Calculated properties

- WCuAl4 (space group I4/mmm): PET-MAD-S 1.6 (machine-learned potential) (remark: without LO-TO splitting) highest zone-center phonon frequency 378 cm-1
- AuZn5 (space group P-62m), at 10 GPa: PBEsol lowest optical phonon at the zone centre (negative if imaginary) 104.5 cm⁻¹
- BaMn2Sb2 (space group Fmmm): PBEsol spin polarisation near the Fermi level -36.12 %, largest spin moment on one atom 3.492 μB; vs experiment: BaMn2Sb2 (tetragonal ThCr2Si2-type, I4/mmm): ordered moment 3.83 μB (single crystal, for Mn, 6 K, single-crystal neutron diffraction)
- Sr2CuIn3 (space group Cm): HSE06 volume 27.9 Å³/atom
- MgCdPt2In2 (space group P-4m2), under biaxial strain of -2% in the (001) plane: PBEsol (remark: without LO-TO splitting) highest zone-center phonon frequency 244 cm-1
- In5GaP6 (space group P3m1): PET-MAD-S 1.6 (machine-learned potential) elastic constant C44 27.44 GPa, Poisson's ratio (Hill average) 0.289, Vickers hardness (empirical estimate) 4.946 GPa, longitudinal speed of sound in a polycrystal 4.883 km/s, transverse speed of sound in a polycrystal 2.660 km/s, elastic Debye temperature 302.9 K
- BaWO3 (space group Pm-3m): HSE06 calculated band gap 0.00 eV
- Y6NbO12 (space group R-3): PBEsol (remark: without LO-TO splitting) highest zone-center phonon frequency 724 cm-1
- CsCuO (space group Cmcm): MACE-MPA-0 (machine-learned potential) volume 26.4 Å³/atom; vs experiment: volume 25.60 Å³/atom (diffraction)
- Ti3Sn (space group Pm-3m), +1% strain applied along the [111] axis: r2SCAN density of states within about 0.2 eV of the Fermi level 1.223 states/eV per atom, energy relative to the unstrained cell 1.273 meV/atom, uniaxial stress, positive in tension 2.237 GPa
- Rh2Ru (space group Immm): PET-OMAD-S (machine-learned potential) shear modulus (Hill average) 194.4 GPa, Young's modulus (Hill average) 477.2 GPa, Poisson's ratio (Hill average) 0.227, longitudinal speed of sound in a polycrystal 6.597 km/s, transverse speed of sound in a polycrystal 3.919 km/s, elastic Debye temperature 543.7 K
- InAlS2 (space group C2/c): PBEsol transverse speed of sound in a polycrystal 1.751 km/s, elastic Debye temperature 203.7 K
- GaPS2Se2 (space group C2): r2SCAN mean distance from the Ga site to its 4 nearest neighbours 2.364 Å
- Y3FeNi2 (space group P4/mmm): HSE06 calculated band gap 0.00 eV
- SnSTe (space group F-43m): r2SCAN density 5.252 g/cm³, mean distance to the nearest neighbour 2.719 Å, lattice constant a 11.21 Å, mean distance from the Sn site to its 3 nearest neighbours 2.602 Å
- Pb2Ge3C (space group Cm), at 4 GPa: PBEsol lowest optical phonon at the zone centre (negative if imaginary) 30.34 cm⁻¹
- wurtzite InAs (space group P63mc), -3% biaxial strain in the (0001) plane: r2SCAN calculated band gap 0.16 eV; vs experiment: InAs (wurtzite, P63mc): band gap 0.48 eV (nanostructure, 10 K, polarized photocurrent spectroscopy)
- MgCd3S4 (space group R3m), -4.5% biaxial strain in the (10-10) plane, other dimensions held: HSE06 mean distance to the nearest neighbour 2.434 Å, shortest distance from Mg to its first shell of neighbours 2.369 Å, longest distance from Mg to its first shell of neighbours 2.419 Å
- RbSbF6 (space group Fm-3m), fixed CsSbF6 cell: HLE16 calculated smallest direct gap 5.796 eV
- Zr3PtS4Se4 (space group P3m1): HSE06+D3(BJ) (remark: doubtful: the cell and its end members may not have kept one structure) energy of mixing from PtSSe and ZrSSe in the P3m1 structure 79.78 meV/atom
- CuAsS (space group P-3m1): r2SCAN+SOC density of states within about 0.2 eV of the Fermi level 0.269 states/eV per atom
- Nb6CN5 (space group P-6m2): HSE06 calculated band gap 0.00 eV
- K3NaMoWO8 (space group P3m1), -0.5% strain applied along the [11-20] axis: r2SCAN+D3(BJ)-ATM calculated band gap 5.02 eV
- Ba2ScTaO6 (space group I4/m), on the lattice of Sr2ScTaO6: BEEF-vdW calculated band gap 3.23 eV; vs experiment: unstrained Ba2ScTaO6 (Fm-3m): band gap 4.66 eV (powder, diffuse reflectance)